DFT results

Formula, Symmetry, Case, measured, Functional, Remark, top zone-centre optical mode [cm-1]
MgAc2O4, "I4/mmm, no. 139", -, -, DFT (PBEsol), without LO-TO splitting, 667
wolframite-type indium vanadate, "P2/c, no. 13", +1.5% biaxial (100) strain at constant perpendicular cell length, unstrained InVO4 (Cmcm): highest zone-centre phonon 918 cm⁻¹ (Raman), DFT (r2SCAN), without LO-TO splitting, 806
SrAuSb, P-6m2, +0.8% uniaxial strain along [11-20], -, DFT (r2SCAN), without LO-TO splitting, 148
Cd3MgSe4, "R3m, no. 160", -, -, DFT (r2SCAN), without LO-TO splitting, 297
Hg4ZnS5, "I-4m2, no. 119", under uniaxial strain of +0.5% in the [100] direction, -, PET-OMAD-S (machine-learned potential), without LO-TO splitting, 280
rock-salt BaTe, Fm-3m, -1.5% biaxial strain in the (001) plane, -, DFT (r2SCAN), without LO-TO splitting, 104
AlN (aluminum nitride), "P6_3/mmc, no. 194", -, "AlN (F-43m): highest zone-centre phonon 646 cm⁻¹ (film, infrared spectroscopic ellipsometry)", DFT (r2SCAN), without LO-TO splitting, 806
TaNb4N5, P-6m2, -, -, DFT (PBEsol), without LO-TO splitting, 621
Hf6PtAl2, P-62m, -, -, DFT (r2SCAN), without LO-TO splitting, 318
HfZrMo4, F-43m, on the lattice of HfZrCo4, -, hybrid DFT (HSE06), without LO-TO splitting, 556
La2Zn2I, "P-6m2, no. 187", -, -, MACE-MPA-0 (machine-learned potential), without LO-TO splitting, 161
ScZnRhO4, "Imma, no. 74", +0.75% equibiaxial strain in (100), -, DFT (r2SCAN), without LO-TO splitting, 643
AsTe, I4/mmm, -, -, hybrid DFT (HSE06), without LO-TO splitting, 241
CsGeSbI6, "P312, no. 149", -, -, r2SCAN+D3(BJ), without LO-TO splitting, 164
Na2LiRhCl6, "R3, no. 146", -, -, MACE-MPA-0 (machine-learned potential), without LO-TO splitting, 295
MgCdZn2S4, "I-42m, no. 121", under uniaxial strain of -1.5% in the [110] direction, -, DFT (r2SCAN), without LO-TO splitting, 376